First-principles data

Sn2Ge3SiN8 [R3m], neutral H_i, 28 atoms/cell by hybrid DFT (HSE06) → calculated widest band gap in the vicinity of the Fermi level 2.566 eV, calculated highest occupied to lowest unoccupied eigenvalue gap 0.000 eV
Cu2SiS3 [Fdd2], Te_S (site 3 of 3), sublattice concentration 1/12 by HSE12 → calculated widest band gap in the vicinity of the Fermi level 2.633 eV, calculated highest occupied to lowest unoccupied eigenvalue gap 2.633 eV [experiment: undoped Cu2SiS3 (Cc): band gap 2.56 eV (powder)]
scheelite YLiF4, neutral Vac_Y, 24 atoms/cell by GW (G₀W₀@r2SCAN) (remark: doubtful: the cell, or its vacuum, may be too small for this result) → calculated widest band gap in the vicinity of the Fermi level 5.722 eV, calculated highest occupied to lowest unoccupied eigenvalue gap 5.722 eV [experiment: undoped YLiF4 (scheelite, I41/a): band gap 10.3 eV (single crystal)]
trirutile Ta2MgO6, Ru_Ta, sublattice concentration 1/8 by DD-RSH-CAM → calculated widest band gap in the vicinity of the Fermi level 3.817 eV, calculated highest occupied to lowest unoccupied eigenvalue gap 3.817 eV, net magnetic moment of the simulation cell (spin only) 3 Bohr magnetons, largest local magnetic moment (spin contribution) 2.038 Bohr magnetons [experiment: undoped Ta2MgO6 (P42/mnm): band gap 4.28 eV (absorption edge in optical transmission)]
WMo3S4Te4 [Cm], As substituting for Te (site 4 of 4), 1 in 16 by r2SCAN+D3(BJ) → calculated widest band gap in the vicinity of the Fermi level 0.336 eV, calculated highest occupied to lowest unoccupied eigenvalue gap 0.000 eV
Si2N2O [Cmc21], Cu_Si, sublattice concentration 1/16 by HISS (remark: doubtful: the cell isn't fully relaxed) → calculated widest band gap in the vicinity of the Fermi level 4.364 eV, calculated highest occupied to lowest unoccupied eigenvalue gap 2.409 eV, net magnetic moment of the simulation cell (spin only) 3 Bohr magnetons, largest local magnetic moment (spin contribution) 0.995 Bohr magnetons
Al3Ga2ScN6 [P3m1] by B3LYP → calculated widest band gap in the vicinity of the Fermi level 4.373 eV, calculated highest occupied to lowest unoccupied eigenvalue gap 4.373 eV
HgCsFCl2 [P21/m], S_F, sublattice concentration 1/6 by DD-PBE0 → calculated widest band gap in the vicinity of the Fermi level 3.889 eV, calculated highest occupied to lowest unoccupied eigenvalue gap 3.889 eV, net magnetic moment of the simulation cell (spin only) 1 Bohr magnetons, largest local magnetic moment (spin contribution) 0.501 Bohr magnetons
Zn5Hg3Te8 [Cm] by DFT (r2SCAN) → calculated widest band gap in the vicinity of the Fermi level 0.685 eV, calculated highest occupied to lowest unoccupied eigenvalue gap 0.685 eV
Au2SrBa4O8 [I4/mmm], neutral Sr_Ba, 30 atoms/cell by hybrid DFT (HSE06) → calculated widest band gap in the vicinity of the Fermi level 2.842 eV, calculated highest occupied to lowest unoccupied eigenvalue gap 2.842 eV
K2Ca2PAs [P4mm], S substituting for As, 1 in 4 by hybrid DFT (HSE06) → calculated widest band gap in the vicinity of the Fermi level 1.866 eV, calculated highest occupied to lowest unoccupied eigenvalue gap 0.000 eV
SnGe2N4 [I-42d], neutral Vac_N, 28 atoms/cell by DFT (r2SCAN) → calculated widest band gap in the vicinity of the Fermi level 0.580 eV, calculated highest occupied to lowest unoccupied eigenvalue gap 0.191 eV
Hg2Cd4Se5Te [P3m1] by HSEsol → calculated widest band gap in the vicinity of the Fermi level 0.235 eV, calculated highest occupied to lowest unoccupied eigenvalue gap 0.235 eV
NiCa4O6 [R-3c], S_O, sublattice concentration 1/24 by DD-RSH-CAM → calculated widest band gap in the vicinity of the Fermi level 3.595 eV, calculated highest occupied to lowest unoccupied eigenvalue gap 3.595 eV
MoW3S6Se2 [P-6m2] by hybrid DFT (HSE06) → calculated widest band gap in the vicinity of the Fermi level 0.591 eV, calculated highest occupied to lowest unoccupied eigenvalue gap 0.591 eV
Zn2CdMg2Te5 [I-4m2] by DFT (LDA) → calculated widest band gap in the vicinity of the Fermi level 1.205 eV, calculated highest occupied to lowest unoccupied eigenvalue gap 1.205 eV